Calculated properties

trigonal PbBeZn2S4 in No. 156, at the lattice parameters of PbBeZn2Se4 by DFT-LDA -> calculated band-gap energy 0.3 eV
SiO2 in P21, +1.5% shear strain between [100] and [010] by DD-PBE0 -> calculated band-gap energy 10.3 eV [experiment: unstrained SiO2 (quartz, P3121): band gap = 9.0 eV (approximate)]
rhombohedral Hg2Cd3S4Te in No. 160, +2.25% biaxial strain parallel to (10-10) by HSE06 hybrid DFT -> calculated band-gap energy 0.0 eV
monoclinic Zn3HgSSe3 in No. 6 by M06-HF -> calculated band-gap energy 6.7 eV
PtZrSe3Te in Pm by DFT-LDA -> calculated band-gap energy 0.0 eV
PbMgSe2 in Pmmn, +3% shear strain between [010] and [100] by r2SCAN+rVV10 -> calculated band-gap energy 1.2 eV
trigonal Ca2Hg6S5Se3 in No. 156 by vdW-DF2 -> calculated band-gap energy 0.0 eV
tetragonal CuGeBi2 in No. 122 by HSE06 hybrid DFT -> calculated band-gap energy 0.0 eV
orthorhombic BaSrHfS4 in No. 63 by rev-vdW-DF2 -> calculated band-gap energy 0.7 eV
trigonal MgZn2O3 in No. 164, +1.6% biaxial (0001) strain at constant perpendicular cell length by WC -> calculated band-gap energy 1.7 eV [experiment: MgZn2O3 (alloy, P63mc): band gap = 3.99 eV (film, optical transmission)]
monoclinic Ag2Te2Se in No. 12, -3% biaxial strain parallel to (001) by r2SCAN meta-GGA -> calculated band-gap energy 0.0 eV
monoclinic K4InBrCl4 in No. 8 by B3PW91 -> calculated band-gap energy 4.5 eV
Ba2PtCuSb2 in P-6m2, +3% biaxial strain in the (0001) plane, other dimensions held by DFT-LDA -> calculated band-gap energy 0.0 eV
orthorhombic CIF3 in No. 36, +1.5% biaxial strain parallel to (010) by HSE06+D3 -> calculated band-gap energy 4.8 eV
D1a MoNi4, +2% biaxial (110) strain at constant perpendicular cell length by r2SCAN meta-GGA -> calculated band-gap energy 0.0 eV [experiment: unstrained MoNi4 (I4/m): band gap = 0 eV (metallic, no gap)]
Hg2Zn5S5Se2 in R3m, +1.6% biaxial strain in the (0001) plane by HSE06 hybrid DFT -> calculated band-gap energy 1.7 eV